Simulation summary

We ran PBE on In substituting for Zn in C15 HfZn2 in Fd-3m (1 in 16) and found that its density of states within about 0.4 eV of the Fermi level is 0.880 states/eV per atom.
We ran r2SCAN on a neutral missing O atom (next to 2 Hf and 1 Sn) in Hf<sub>2</sub>SnGeO<sub>8</sub> in Immm (vs. pure elements, 36 atoms/cell) and found that its defect formation energy is 4.96 eV.
We ran PET-MAD-S 1.6 (machine-learned potential) on K2RbBi in Fm-3m (remark: doubtful: the cell and its end members may not have kept one structure) and found that its energy of mixing from Rb3Bi and K3Bi in the Fm-3m structure is -21.72 meV/atom.
When L10 NiCu is calculated with PBEsol, the mean Fermi velocity is 2.857 10⁵ m/s.
When a neutral Ga antisite on the P site in InGaPSb in Pmm2 (biaxial ε<sub>∥</sub> = -1.6%, (001) plane in the ordered lattice's basis, cell size 32 atoms) is calculated with PBE, the mean outward shift of the defect site's first shell of neighbours is 0.023 Å and the largest shift of a host atom is 0.145 Å.
We ran PW91 on the (11-20) face of ZnSiN<sub>2</sub> (zinc silicon nitride) in R3m (6.2 Å thick film) and found that its ionization potential is 5.56 eV.
When zinc-blende gallium(III) phosphide is calculated with CHGNet 0.3.0 (machine-learned potential), the volume is 20.8 Å³ per atom. As measured, it has a volume of 20.24 Å³/atom (diffraction).
When a Sn atom occupying an In lattice site in InGaAlP<sub>3</sub> in P3m1 (1 of 4 replaced) is calculated with PBE, the calculated widest gap near the Fermi level is 1.095 eV and the calculated gap between filled and empty levels is 0.000 eV.
When a F atom occupying an O lattice site (next to 1 Si and 2 Ti) in TiSiO<sub>4</sub> (titanium orthosilicate) in Cmmm (F doping level: 6.25%) is calculated with PBE (remark: doubtful), the net spin moment of the cell is 1 μB and the largest spin moment on one atom is 0.410 μB.
We ran PBE+D3(BJ) on a Bi atom occupying a Se lattice site in β-gallium(II) selenide in P6<sub>3</sub>/mmc (Bi doping level: 25%) and found that its calculated gap between filled and empty levels is 0.000 eV.
We ran PBEsol on the (11-20) face of K<sub>2</sub>PtC<sub>2</sub> in P-3m1 (7.6 Å thick film) and found that its electron affinity is 2.41 eV.
When Ba<sub>3</sub>B<sub>6</sub>SnGeO<sub>16</sub> in P1 is calculated with MACE-MPA-0 (machine-learned potential), the bulk modulus is 66 GPa.
We ran SevenNet-0 (machine-learned potential) on the (110) surface of PdNiGeSi in Pmm2 (9.3 Å film) and found that its surface energy is 0.51 J/m².
We ran PBEsol+D3(BJ) on a 2D sheet of 2H-cadmium(II) iodide in P-3m1 (4-layer stack) and found that its ionization potential is 6.10 eV.
When the (001) face of Fe<sub>2</sub>CoO<sub>3</sub> in I4/mmm (6.3 Å thick film) is calculated with PBEsol, the work function is 3.78 eV.
When a neutral missing Ti atom in C49-titanium disilicide (30-site supercell, μ_Si at the Si-rich limit) is calculated with PET-OMat-S (machine-learned potential), the defect formation energy is 1.30 eV.
When a neutral Cu antisite on the Ga site in CuGaAl in F-43m (vs. pure elements, 24 atoms/cell) is calculated with PBE+D3 (remark: doubtful: it includes the strain energy of another functional's geometry), the defect formation energy is 0.36 eV.
When GaBNSb in R3m is calculated with LDA, the density of states within about 0.4 eV of the Fermi level is 0.123 states/eV per atom.
We ran LDA on a C atom occupying a N lattice site (site 3 of 6) in GaSc<sub>2</sub>Al<sub>3</sub>N<sub>6</sub> in Amm2 (C doping level: 8.33%) (remark: doubtful) and found that its net spin moment of the cell is 0.319 μB and its largest spin moment on one atom is 0.048 μB.
When thortveitite (scandium disilicate) in C2/m is calculated with HSEsol, the calculated band gap is 6.40 eV.
We ran PBE on Ba<sub>2</sub>ScGaO<sub>4</sub>F<sub>2</sub> in I4/mmm (remark: doubtful: it includes the strain energy of another functional's geometry) and found that its energy of mixing from BaGaO2F and BaScO2F in the P4/mmm structure is -24.09 meV/atom.
We ran HSEsol on a neutral missing O atom (site 1 of 2) in YSi<sub>2</sub>TaO<sub>8</sub> in I-4m2 (36-atom simulation cell) and found that its calculated widest gap near the Fermi level is 2.833 eV and its calculated gap between filled and empty levels is 2.833 eV.
We ran vdW-DF-cx on a 2D sheet of ordered W<sub>0.5</sub>Mo<sub>0.5</sub>Te<sub>2</sub> in Cm (2-layer stack) and found that its calculated band gap is 1.03 eV.
We ran PBEsol on a Zn atom occupying a Cu lattice site in wurtzite cuprous iodide (1 of 18 replaced) and found that its substitution energy is 1.00 eV.